We ran PBEsol on orthorhombic ordered Zr<sub>0.5</sub>Ti<sub>0.5</sub>Si [Pmn2<sub>1</sub>, no. 31] and found that its lowest optical phonon at the zone centre (negative if imaginary) is 159.6 cm⁻¹, its electron-phonon coupling constant λ is 0.130 and its electrons' mean free path at 300 K is 15.31 nm.
When tetragonal K<sub>3</sub>In<sub>2</sub>Br<sub>5</sub> [I4/mmm, no. 139] (+3.38% shear deformation between [110] and [001]) is calculated with CAM-B3LYP, the lowest optical phonon at the zone centre (negative if imaginary) is 18.14 cm⁻¹.
When monoclinic Si<sub>3</sub>C [C2/m, no. 12] (biaxial ε<sub>∥</sub> = -1.5%, (001) plane) is calculated with PET-OMat-S (machine-learned potential), the lowest optical phonon at the zone centre (negative if imaginary) is 69.30 cm⁻¹.
In experiments on unstrained TeO2 (P41212), the refractive index is 2.27 (at 633 nm). In experiments on unstrained TeO2 (alpha, tetragonal paratellurite, P41212), the electronic permittivity is 5.38 (single crystal, along c, 300 K, FT-IR reflectance). We ran N12 on γ-TeO2 [P212121] (+3% shear strain between [010] and [001]) and found that its lowest optical phonon at the zone centre (negative if imaginary) is 57.71 cm⁻¹, its mean electronic relative permittivity is 4.715 and its long-wavelength refractive index (mean over directions) is 2.171.
We ran PBEsol on beta-tungsten monoboride (under uniaxial strain of -1.2% in the [010] direction) and found that its lowest optical phonon at the zone centre (negative if imaginary) is 159.7 cm⁻¹.
When L12 zirconium trialuminide (pressurized to 3 GPa) is calculated with HISS, the lowest optical phonon at the zone centre (negative if imaginary) is 236.7 cm⁻¹.
We ran PBEsol on Sr2PtZn [Amm2] and found that its lowest optical phonon at the zone centre (negative if imaginary) is 76.60 cm⁻¹, its electron-phonon coupling constant λ is 0.239 and its electrons' mean free path at 300 K is 10.21 nm.
When Ag3P11 [Cm] is calculated with PBEsol, the lowest optical phonon at the zone centre (negative if imaginary) is 55.57 cm⁻¹.